Simulation summary

Within DFT-LDA, Rb2K2AuBr2Cl (space group P2/m, no. 10) is found to have an atomic volume of 34.2 A^3/atom.
RbSnBi (space group P6_3mc, no. 186) was studied in N12, where its atomic volume equals 41.4 A^3/atom.
Within MACE-MPA-0 (machine-learned potential), Ca2CuGe2 (space group C2/m, no. 12) is found to have an atomic volume of 21.8 A^3/atom.
Within vdW-DF2, CuScS2 (space group P-4m2, no. 115) is found to have an atomic volume of 23.1 A^3/atom. When CuScS2 (P3m1) is measured, the volume is 18.40 Å³/atom (diffraction).
Within PET-OMat-S (machine-learned potential), Zr2AuNiCu2In2 (space group P-4m2, no. 115) is found to have an atomic volume of 17.2 A^3/atom.
Within AM05, perovskite potassium trifluoromagnesate is found to have an atomic volume of 13.0 A^3/atom. As measured, KMgF3 (Pm-3m) has a volume of 12.67 Å³/atom (diffraction).
Al2FeCu2 (space group I4/mmm, no. 139) was studied in r2SCAN meta-GGA, where its atomic volume equals 11.9 A^3/atom.
Within MACE-MPA-0 (machine-learned potential), HfNiSi2 (space group Cmcm, no. 63) is found to have an atomic volume of 14.6 A^3/atom.
Within r2SCAN meta-GGA, Zr2InSe4 (space group P2/m, no. 10) is found to have an atomic volume of 28.6 A^3/atom.
MoNi2Zn (space group P4/mmm, no. 123) was studied in DFT (PBEsol), where its atomic volume equals 12.1 A^3/atom.
Ta4SnC2As (space group P-6m2, no. 187) ((0001) plane strained biaxially by +2.4%) was studied in CHGNet 0.3.0 (machine-learned potential), where its atomic volume equals 15.4 A^3/atom.
Within r2SCAN+rVV10, C5RuSe5 (space group C2/c, no. 15) is found to have an atomic volume of 25.4 A^3/atom.